Computed values

* tetraindium tritelluride [R3̄m]: r²SCAN+SOC atomic volume 30.7 Å^3/atom [experimental value: In4Te3 (Pnnm): volume = 31.62 Å³/atom (diffraction)]
* Ba2LaZrO6 [C2/m], at 4 GPa: PET-MAD-S 1.6 (machine-learned potential) atomic volume 16.2 Å^3/atom
* Pb₃As₄ [P4̄3m]: TPSS average DOS within approximately ±0.2 eV of the Fermi level 0.187 states/eV per atom
* BaIn₂Se₂Te₂ [Cccm]: r2SCAN harmonic mean of the directional hole effective masses 0.763 m_e, largest normal-mode wavenumber at the simulation cell's Brillouin-zone center 222.8 cm^-1
* Y₂Cu₂TeS₃ [Cm]: PBEsol vL (polycrystal) 4.814 km s⁻¹, polycrystalline transverse sound velocity 2.570 km s⁻¹, Debye temperature from elastic constants 309.4 K
* CdZn₃S₄ [P4̄3m]: PBEsol (remark: without LO-TO splitting) ω_max(Γ) 319 cm^-1
* WMoRu4Rh2 [Amm2]: PBEsol (remark: without LO-TO splitting) ω_max(Γ) 252 cm^-1
* cadmium oxide [R3m]: vdW-DF2 atomic volume 18.1 Å^3/atom [experimental value: CdO (Fm-3m): volume = 12.95 Å³/atom (diffraction)]
* BaCa [P6₃/mmc]: MS-B86bl atomic volume 54.6 Å^3/atom
* HfNbAl₄ [F4̄3m]: PBEsol (remark: without LO-TO splitting) ω_max(Γ) 535 cm^-1
* Ba₂Cd₆BiSb [Amm2]: PBEsol ΔHf -0.43 eV per atom
* InAl₃P₃Sb [Pmm2], under biaxial strain of -1.5% in the (001) plane: HSE06 calculated direct gap Eg,dir 1.560 eV, strain energy 3.918 meV per atom, mean in-plane stress σ∥ (positive = tensile) -1.788 GPa
* Ga₂AlP₂As [Cm]: DD-PBE0 calculated direct gap Eg,dir 2.049 eV
* KRbAg₂O₄ [Amm2]: r²SCAN+D4 calculated band gap 1.32 eV
* BaCuZnSn [R3m]: SevenNet-0 (machine-learned potential) c44 12.60 GPa, νH 0.396, vL (polycrystal) 3.018 km s⁻¹, polycrystalline transverse sound velocity 1.254 km s⁻¹, Debye temperature from elastic constants 142.3 K
* beta-tungsten monoboride [Cmcm], +0.5% [001] uniaxial strain: PBEsol wavenumber of the lowest-lying optical phonon at the Brillouin zone centre (negative if imaginary) 156.6 cm^-1
* InFeB2O6 [R-3], +1% uniaxial strain along [11-20]: r2SCAN (remark: not the ground state; without LO-TO splitting) ω_max(Γ) 1227 cm^-1
* Hf₄TiS₆Se₄ [P3m1], -1% [11̄00] uniaxial strain: rVV10 strain energy 0.746 meV per atom, uniaxial stress (+ tensile, − compressive) -1.169 GPa
* BaGa3Al [I4mm]: r2SCAN c-axis resistivity–mean free path product 32.46 10⁻¹⁶ Ω m²
* Na2ZnSiSe4 [I-42m]: r2SCAN ΔHf -0.94 eV per atom
* LaCo3Pd2 [Cmmm], -1% uniaxial strain along [010]: PBEsol average DOS within approximately ±0.2 eV of the Fermi level 1.006 states/eV per atom, spin polarization near EF -64.86 %, largest local spin magnetic moment μ_spin 1.575 μ_B, strain energy 0.873 meV per atom, uniaxial stress (+ tensile, − compressive) -1.675 GPa
* NaMg2InSeS3 [Cm]: PET-OMAD-S (machine-learned potential) polycrystalline transverse sound velocity 2.003 km s⁻¹, Debye temperature from elastic constants 229.4 K
* RbCs4AuP2 [R-3m]: MS2 (remark: doubtful: it includes the strain energy of another functional's geometry) ΔHf -0.32 eV per atom
* Ba₂LaTaO₆ [R3̄], under biaxial strain of -3% in the (0001) plane: LDA calculated direct gap Eg,dir 3.712 eV
* L10 PdCu: rMS-RPBEl atomic volume 13.2 Å^3/atom [experimental value: PdCu (Pm-3m): volume = 13.34 Å³/atom (diffraction)]
* Sr₂LaFe₂RuO₉ [P3̄m1]: r2SCAN atomic volume 11.9 Å^3/atom
* TiIrCu [Cmcm]: HSE06 average DOS within approximately ±0.2 eV of the Fermi level 0.517 states/eV per atom
* yttrium hafnate [C2/m]: PBEsol GH 30.38 GPa, E_VRH 83.58 GPa, νH 0.376, vL (polycrystal) 4.982 km s⁻¹, polycrystalline transverse sound velocity 2.224 km s⁻¹
* NiCu2Zn [Fm-3m]: HISS wavenumber of the lowest-lying optical phonon at the Brillouin zone centre (negative if imaginary) 169.9 cm^-1
* TiMoN [Imma]: r2SCAN ΔHf -0.91 eV per atom
* orthorhombic barium titanate, shear strain of +1.5% between the [010] and [001] directions: HSE06 calculated band gap 3.65 eV [experimental value: BaTiO3 (P4mm): band gap = 3.2 eV (undoped)]
* NaClF₆ [R3̄]: vdW-DF3-opt1 calculated band gap 2.98 eV